Simulation summary

Mo1 N2 Ta1 (P-6) was studied in PET-OMat-S (machine-learned potential), where its Voigt–Reuss–Hill shear modulus equals 122.9 GPa, its polycrystalline Young's modulus (Hill) equals 327.2 GPa, its elastic stiffness c11 equals 456.8 GPa, its elastic stiffness c12 equals 281.4 GPa, its elastic stiffness c13 equals 203.8 GPa and its elastic stiffness c33 equals 621.2 GPa.
La2Y2TeSe3At4 (Cm) was studied in PET-MAD-S 1.6+D3(BJ) (machine-learned potential), where its Voigt–Reuss–Hill shear modulus equals 5.30 GPa, its polycrystalline Young's modulus (Hill) equals 14.64 GPa, its Γ-point frequency of the computational cell's topmost phonon branch equals 193.3 cm^-1 and its polycrystalline Poisson's ratio ν (Hill average) equals 0.380.
Cu1 Ga2 Li1 S2 Se2 (C2) was studied in SevenNet-0 (machine-learned potential), where its Voigt–Reuss–Hill shear modulus equals 20.93 GPa, its polycrystalline Young's modulus (Hill) equals 54.95 GPa, its Γ-point frequency of the computational cell's topmost phonon branch equals 338.0 cm^-1, its ΔE_mix vs. I-4 LiCuGa2Se4 and I-4 LiCuGa2S4 equals 4.936 meV/atom, its polycrystalline Poisson's ratio ν (Hill average) equals 0.312 and its longitudinal sound speed in the polycrystalline material equals 4.271 km s⁻¹.
Hg1 S1 Te4 Zn4 (I-4) was studied in MACE-MPA-0 (machine-learned potential), where its Voigt–Reuss–Hill shear modulus equals 19.60 GPa, its polycrystalline Young's modulus (Hill) equals 51.19 GPa, its elastic stiffness c11 equals 65.54 GPa, its elastic stiffness c12 equals 30.21 GPa, its elastic stiffness c13 equals 36.18 GPa and its elastic stiffness c33 equals 59.49 GPa.
Within PET-OMat-S (machine-learned potential), Ag2 Ti1 (Cmmm) is found to have a Voigt–Reuss–Hill shear modulus of 27.38 GPa, a polycrystalline Young's modulus (Hill) of 74.91 GPa, a polycrystalline Poisson's ratio ν (Hill average) of 0.368, a longitudinal sound speed in the polycrystalline material of 3.982 km s⁻¹, a transverse elastic wave velocity in the polycrystal of 1.821 km s⁻¹ and a Debye temperature from elastic constants of 234.6 K.
Mg2 Se3 Te1 Zn2 (Cm) was studied in MACE-MPA-0 (machine-learned potential), where its Voigt–Reuss–Hill shear modulus equals 17.51 GPa, its polycrystalline Young's modulus (Hill) equals 46.35 GPa, its Γ-point frequency of the computational cell's topmost phonon branch equals 285.8 cm^-1, its ΔE_mix vs. Cm Zn4Se3Te and Cm Mg4Se3Te equals 36.30 meV/atom, its polycrystalline Poisson's ratio ν (Hill average) equals 0.324 and its longitudinal sound speed in the polycrystalline material equals 4.018 km s⁻¹.
Within PET-OMat-S (machine-learned potential), Ge1 Nb1 Ru4 Zn2 (P4/mmm) is found to have a Voigt–Reuss–Hill shear modulus of 84.09 GPa, a polycrystalline Young's modulus (Hill) of 222.2 GPa, an elastic stiffness c11 of 322.7 GPa, an elastic stiffness c12 of 137.7 GPa, an elastic stiffness c13 of 160.2 GPa and an elastic stiffness c33 of 306.5 GPa.
Within PET-MAD-S 1.6 (machine-learned potential), In2 Ir1 (P-62m) is found to have a Voigt–Reuss–Hill shear modulus of 26.14 GPa, a polycrystalline Young's modulus (Hill) of 71.93 GPa, an elastic stiffness c11 of 189.1 GPa, an elastic stiffness c12 of 113.0 GPa, an elastic stiffness c13 of 109.2 GPa and an elastic stiffness c33 of 88.19 GPa.
Mg1 Pd6 Ta1 (P4/mmm) was studied in PET-OMAD-S (machine-learned potential), where its Voigt–Reuss–Hill shear modulus equals 78.69 GPa, its polycrystalline Young's modulus (Hill) equals 204.9 GPa, its elastic stiffness c11 equals 252.9 GPa, its elastic stiffness c12 equals 137.1 GPa, its elastic stiffness c13 equals 136.3 GPa and its elastic stiffness c33 equals 229.9 GPa.
Cu1 Sc1 Sr1 Te3 (P21/m) was studied in PET-OMat-S (machine-learned potential), where its Voigt–Reuss–Hill shear modulus equals 18.59 GPa, its polycrystalline Young's modulus (Hill) equals 47.84 GPa, its polycrystalline Poisson's ratio ν (Hill average) equals 0.286, its longitudinal sound speed in the polycrystalline material equals 3.369 km s⁻¹, its transverse elastic wave velocity in the polycrystal equals 1.843 km s⁻¹ and its Debye temperature from elastic constants equals 198.5 K.
Within MACE-MPA-0 (machine-learned potential), Fe1 In1 Rh2 (P4/mmm) is found to have a Voigt–Reuss–Hill shear modulus of 64.10 GPa, a polycrystalline Young's modulus (Hill) of 171.2 GPa, an elastic stiffness c11 of 248.2 GPa, an elastic stiffness c12 of 117.0 GPa, an elastic stiffness c13 of 154.5 GPa and an elastic stiffness c33 of 207.9 GPa.
Na2Li2SrP2 (R-3m) was studied in MACE-MPA-0 (machine-learned potential), where its Voigt–Reuss–Hill shear modulus equals 29.84 GPa, its polycrystalline Young's modulus (Hill) equals 72.34 GPa, its elastic stiffness c11 equals 93.82 GPa, its elastic stiffness c12 equals 27.12 GPa, its elastic stiffness c13 equals 18.49 GPa and its elastic stiffness c33 equals 67.57 GPa.
Within HSE06, CaPN (P21/m) is found to have a Voigt–Reuss–Hill shear modulus of 46.55 GPa, a polycrystalline Young's modulus (Hill) of 116.5 GPa, a polycrystalline Poisson's ratio ν (Hill average) of 0.252, a longitudinal sound speed in the polycrystalline material of 7.023 km s⁻¹, a transverse elastic wave velocity in the polycrystal of 4.045 km s⁻¹ and a Debye temperature from elastic constants of 524.8 K.
Within MACE-MPA-0 (machine-learned potential), Au2 Sb1 Te1 (P-6m2) is found to have a Voigt–Reuss–Hill shear modulus of 11.95 GPa, a polycrystalline Young's modulus (Hill) of 34.31 GPa, an elastic stiffness c11 of 104.1 GPa, an elastic stiffness c12 of 82.77 GPa, an elastic stiffness c13 of 80.46 GPa and an elastic stiffness c33 of 102.7 GPa.
Within SevenNet-0 (machine-learned potential), K1 Rb1 Se1 (F-43m) is found to have a Voigt–Reuss–Hill shear modulus of 5.71 GPa, a polycrystalline Young's modulus (Hill) of 15.25 GPa, an elastic stiffness c11 of 26.13 GPa, an elastic stiffness c12 of 10.16 GPa, an elastic stiffness c44 of 4.54 GPa and a polycrystalline Poisson's ratio ν (Hill average) of 0.336.
Cd1 Se3 Te1 Zn3 (Cm) was studied in MACE-MPA-0 (machine-learned potential), where its Voigt–Reuss–Hill shear modulus equals 18.19 GPa, its polycrystalline Young's modulus (Hill) equals 48.28 GPa, its polycrystalline Poisson's ratio ν (Hill average) equals 0.327, its longitudinal sound speed in the polycrystalline material equals 3.683 km s⁻¹, its transverse elastic wave velocity in the polycrystal equals 1.868 km s⁻¹ and its Debye temperature from elastic constants equals 208.3 K.
Cd1 H6 Pt1 (R-3) was studied in PBEsol, where its Voigt–Reuss–Hill shear modulus equals 13.01 GPa, its polycrystalline Young's modulus (Hill) equals 34.37 GPa, its elastic stiffness c11 equals 57.48 GPa, its elastic stiffness c12 equals 13.52 GPa and its elastic stiffness c13 equals 16.35 GPa.
Ba2 Ni1 O6 Sb1 (Fm-3m) was studied in PET-OMAD-S (machine-learned potential), where its Voigt–Reuss–Hill shear modulus equals 82.06 GPa, its polycrystalline Young's modulus (Hill) equals 206.7 GPa, its elastic stiffness c11 equals 231.9 GPa, its elastic stiffness c12 equals 98.96 GPa, its elastic stiffness c44 equals 94.50 GPa and its polycrystalline Poisson's ratio ν (Hill average) equals 0.260.
Zn5STe4 (I-4m2) was studied in PET-OMAD-S (machine-learned potential), where its Voigt–Reuss–Hill shear modulus equals 25.15 GPa, its polycrystalline Young's modulus (Hill) equals 65.06 GPa, its elastic stiffness c11 equals 93.09 GPa, its elastic stiffness c12 equals 23.71 GPa, its elastic stiffness c13 equals 41.65 GPa and its elastic stiffness c33 equals 73.01 GPa.
Within PBEsol, Cd1 Hg1 Se4 Zn2 (R3m) is found to have a Voigt–Reuss–Hill shear modulus of 19.44 GPa, a polycrystalline Young's modulus (Hill) of 52.31 GPa, an elastic stiffness c11 of 84.39 GPa, an elastic stiffness c12 of 41.29 GPa, an elastic stiffness c13 of 39.33 GPa and an elastic stiffness c33 of 101.2 GPa.
Mo1 Ru1 Ti2 (P4/mmm) was studied in SevenNet-0 (machine-learned potential), where its Voigt–Reuss–Hill shear modulus equals 38.52 GPa, its polycrystalline Young's modulus (Hill) equals 108.9 GPa, its elastic stiffness c11 equals 284.1 GPa, its elastic stiffness c12 equals 183.7 GPa, its elastic stiffness c13 equals 176.2 GPa and its elastic stiffness c33 equals 262.5 GPa.
C1 In1 Sc1 Ti2 (P4/mmm) was studied in PET-OMat-S (machine-learned potential), where its Voigt–Reuss–Hill shear modulus equals 91.69 GPa, its polycrystalline Young's modulus (Hill) equals 221.1 GPa, its elastic stiffness c11 equals 275.8 GPa, its elastic stiffness c12 equals 66.61 GPa, its elastic stiffness c13 equals 49.11 GPa and its elastic stiffness c33 equals 249.5 GPa.
Nb1 O6 Pb2 Sc1 (Amm2) was studied in PET-OMAD-S (machine-learned potential), where its Voigt–Reuss–Hill shear modulus equals 46.75 GPa, its polycrystalline Young's modulus (Hill) equals 122.0 GPa, its polycrystalline Poisson's ratio ν (Hill average) equals 0.304, its longitudinal sound speed in the polycrystalline material equals 4.601 km s⁻¹, its transverse elastic wave velocity in the polycrystal equals 2.440 km s⁻¹ and its Debye temperature from elastic constants equals 339.2 K.
Within MACE-MPA-0 (machine-learned potential), BaCdCu2O4 (Cmmm) is found to have a Voigt–Reuss–Hill shear modulus of 32.78 GPa, a polycrystalline Young's modulus (Hill) of 83.90 GPa, a Γ-point frequency of the computational cell's topmost phonon branch of 574.5 cm^-1, a polycrystalline Poisson's ratio ν (Hill average) of 0.280, a longitudinal sound speed in the polycrystalline material of 4.442 km s⁻¹ and a transverse elastic wave velocity in the polycrystal of 2.456 km s⁻¹.
When TiNbTaN3 (alloy, Fm-3m) is measured, the Debye temperature is 673 K (calorimetric, T^3 term of low-temperature heat capacity). Within PET-OMAD-S (machine-learned potential), TiNbTaN3 (Cm) is found to have a Voigt–Reuss–Hill shear modulus of 189.5 GPa, a polycrystalline Young's modulus (Hill) of 466.8 GPa, a polycrystalline Poisson's ratio ν (Hill average) of 0.232, a longitudinal sound speed in the polycrystalline material of 7.439 km s⁻¹, a transverse elastic wave velocity in the polycrystal of 4.396 km s⁻¹ and a Debye temperature from elastic constants of 667.1 K.
Ag2HgSnSSe3 (Cm) was studied in PBEsol, where its Voigt–Reuss–Hill shear modulus equals 13.85 GPa, its polycrystalline Young's modulus (Hill) equals 38.28 GPa, its polycrystalline Poisson's ratio ν (Hill average) equals 0.382, its longitudinal sound speed in the polycrystalline material equals 3.387 km s⁻¹, its transverse elastic wave velocity in the polycrystal equals 1.481 km s⁻¹ and its Debye temperature from elastic constants equals 167.2 K.
Cr2 Rh9 V1 (P-3m1) was studied in PET-OMat-S (machine-learned potential), where its Voigt–Reuss–Hill shear modulus equals 146.4 GPa, its polycrystalline Young's modulus (Hill) equals 361.2 GPa, its elastic stiffness c11 equals 446.3 GPa, its elastic stiffness c12 equals 129.4 GPa, its elastic stiffness c13 equals 101.6 GPa and its elastic stiffness c33 equals 473.1 GPa.
Within PET-MAD-S 1.6 (machine-learned potential), CaIn2PbCl6 (R3) is found to have a Voigt–Reuss–Hill shear modulus of 4.71 GPa, a polycrystalline Young's modulus (Hill) of 13.05 GPa, an elastic stiffness c11 of 29.05 GPa, an elastic stiffness c12 of 22.11 GPa, an elastic stiffness c13 of 13.76 GPa and an elastic stiffness c33 of 19.99 GPa.
Al2 Se2 Te1 (I41md) was studied in PET-OMat-S (machine-learned potential), where its Voigt–Reuss–Hill shear modulus equals 15.43 GPa, its polycrystalline Young's modulus (Hill) equals 37.41 GPa, its elastic stiffness c11 equals 49.28 GPa, its elastic stiffness c12 equals 9.42 GPa, its elastic stiffness c13 equals 11.67 GPa and its elastic stiffness c33 equals 33.25 GPa.
Within PET-OMAD-S (machine-learned potential), Zr3TiV2C6 (P3m1) is found to have a Voigt–Reuss–Hill shear modulus of 174.0 GPa, a polycrystalline Young's modulus (Hill) of 422.8 GPa, an elastic stiffness c11 of 477.6 GPa, an elastic stiffness c12 of 130.8 GPa, an elastic stiffness c13 of 142.8 GPa and an elastic stiffness c33 of 438.7 GPa.
Cu1 In1 Sn2 (P4/mmm) was studied in MACE-MPA-0 (machine-learned potential), where its Voigt–Reuss–Hill shear modulus equals 5.78 GPa, its polycrystalline Young's modulus (Hill) equals 16.74 GPa, its elastic stiffness c11 equals 58.29 GPa, its elastic stiffness c12 equals 53.77 GPa, its elastic stiffness c13 equals 50.55 GPa and its elastic stiffness c33 equals 60.87 GPa.
P1 Si1 Ta1 (P4/nmm) was studied in PET-MAD-S 1.6 (machine-learned potential), where its Voigt–Reuss–Hill shear modulus equals 104.1 GPa, its polycrystalline Young's modulus (Hill) equals 260.1 GPa, its elastic stiffness c11 equals 310.5 GPa, its elastic stiffness c12 equals 119.8 GPa, its elastic stiffness c13 equals 77.11 GPa and its elastic stiffness c33 equals 388.4 GPa.